Computed values

1. YAlGeO5 [Pbam], sheared by +2.25% between the [100] and [001] axes: HSE06 calculated smallest valence-to-conduction band gap at the same k-point 5.910 eV
2. Cd3Mg2STe4 [Cm]: HSE06 calculated smallest valence-to-conduction band gap at the same k-point 1.975 eV, arithmetic mean of the Voigt and Reuss shear moduli 14.98 GPa, polycrystalline Young's modulus (Hill) 40.08 GPa, isotropic Poisson ratio (VRH) 0.338, speed of sound (longitudinal, polycrystalline) 3.586 km s⁻¹, aggregate shear-wave velocity V_S 1.774 km s⁻¹
3. TlAsP2Se6 [P2_1], with the lattice vectors of TlAsP2S6: PBEsol calculated smallest valence-to-conduction band gap at the same k-point 0.929 eV
4. InGaCdO4 (indium gallium cadmium oxide) [R3m]: HSE06 calculated smallest valence-to-conduction band gap at the same k-point 2.259 eV
5. KAlTe2 (potassium aluminum telluride) [P4_2/m]: HSE06 calculated smallest valence-to-conduction band gap at the same k-point 3.123 eV, hole effective mass (harmonic mean over directions) 0.938 m₀
6. Sr2Ca2Sb2S [I4/mmm]: PBEsol0 calculated smallest valence-to-conduction band gap at the same k-point 2.336 eV
7. Cd4SSeTe2 [I-42m]: PBE0 calculated smallest valence-to-conduction band gap at the same k-point 2.031 eV, median energy of optical transitions 6.195 eV
8. MgCdZnSe3 [P63mc], at 3 GPa: GW (G₀W₀@HSE06) calculated smallest valence-to-conduction band gap at the same k-point 2.756 eV, median energy of optical transitions 7.326 eV
9. Li2HgSnS2Te2 [C2], sheared by +5.4% between the [010] and [001] axes: OFR2 calculated smallest valence-to-conduction band gap at the same k-point 1.196 eV
10. stannite Cu2HgSiTe4 [I-42m], -2% uniaxial deformation along [100]: PBEsol (remark: doubtful: the gap is so narrow that the bands may be crossed or inverted) calculated smallest valence-to-conduction band gap at the same k-point 0.068 eV
11. RbKC2O2 [Cmcm], +1.5% uniaxial deformation along [010]: DD-r2SCANH calculated smallest valence-to-conduction band gap at the same k-point 5.145 eV
12. cubic potassium hexabromotellurate(IV), -3% uniaxial deformation along [001]: HSE06 calculated smallest valence-to-conduction band gap at the same k-point 2.865 eV, hole effective mass (harmonic mean over directions) 1.236 m₀, strain energy E_s 1.080 meV atom⁻¹, axial stress under uniaxial loading (tensile positive) -0.311 GPa
13. α-elemental boron [R-3m], +0.8% uniaxial deformation along [11-20]: TASK calculated smallest valence-to-conduction band gap at the same k-point 2.162 eV [lab value: B (amorphous): smallest direct gap 1.38 eV (film, from spectral dependence of imaginary permittivity, optical constants)]
14. C10H8N2S2 [P21/c], at 1 GPa: HISS calculated smallest valence-to-conduction band gap at the same k-point 4.205 eV, hole effective mass (harmonic mean over directions) 1.099 m₀
15. Cd3Be2S5 (cadmium beryllium sulfide) [Imm2], with the lattice vectors of Cd3Be2Se5: HSE06 calculated smallest valence-to-conduction band gap at the same k-point 2.447 eV
16. CsAcSe2 (cesium actinium selenide) [P6_3/mmc]: HSEsol calculated smallest valence-to-conduction band gap at the same k-point 3.330 eV
17. C6Cl4O2 [P21/c], at 1.5 GPa: r2SCAN+D3(BJ) calculated smallest valence-to-conduction band gap at the same k-point 1.479 eV
18. Ba2CdS3 [P-3m1]: HSE06 calculated smallest valence-to-conduction band gap at the same k-point 3.023 eV
19. Sc2Si4O11 [P-1]: r2SCAN+rVV10 calculated smallest valence-to-conduction band gap at the same k-point 4.692 eV
20. C5H8F4N2O [C2/c], pressurized to 1.5 GPa: HSE06+D3(BJ) calculated smallest valence-to-conduction band gap at the same k-point 6.410 eV
21. MgCd4S3Se2 [R3m]: HSE06 calculated smallest valence-to-conduction band gap at the same k-point 1.740 eV, hole effective mass (harmonic mean over directions) 0.412 m₀
22. BaSe2S [P-42_1m]: HSE06 calculated smallest valence-to-conduction band gap at the same k-point 2.065 eV
23. CsCl-type SrTe [Pm-3m], at 1 GPa: PBEsol calculated smallest valence-to-conduction band gap at the same k-point 0.265 eV [lab value: SrTe (Fm-3m) at ambient pressure: smallest direct gap 3.6 eV (optical spectroscopy)]
24. ordered Si0.25Ge0.75 [P3m1]: LDA (remark: doubtful: the gap is so narrow that the bands may be crossed or inverted) calculated smallest valence-to-conduction band gap at the same k-point 0.039 eV
25. Rb3TaSeTe3 [R3m]: PBEsol calculated smallest valence-to-conduction band gap at the same k-point 1.428 eV
26. NaLaHf2O6 (sodium lanthanum hafnium oxide) [P4/mmm]: HSEsol calculated smallest valence-to-conduction band gap at the same k-point 5.265 eV
27. C10H6S2 [P-1], pressurized to 4 GPa: LDA calculated smallest valence-to-conduction band gap at the same k-point 1.921 eV
28. SnS2 [Fd-3m]: LDA calculated smallest valence-to-conduction band gap at the same k-point 1.038 eV [lab value: SnS2 (P-3m1): smallest direct gap 2.88 eV (optical measurement)]
29. ordered ZnSe0.2Te0.8 [I-4], with the lattice vectors of Zn5STe4: HSE06 calculated smallest valence-to-conduction band gap at the same k-point 2.287 eV, median energy of optical transitions 5.634 eV
30. Bi2GaSbTe6 [Pm], with the lattice vectors of Bi2InSbTe6: HSE06 calculated smallest valence-to-conduction band gap at the same k-point 1.046 eV
31. Si2HCl5 [P2_1/c]: HSE06+D3 calculated smallest valence-to-conduction band gap at the same k-point 6.192 eV
32. YCuP2Te6 [P-31c]: HLE16 calculated smallest valence-to-conduction band gap at the same k-point 0.819 eV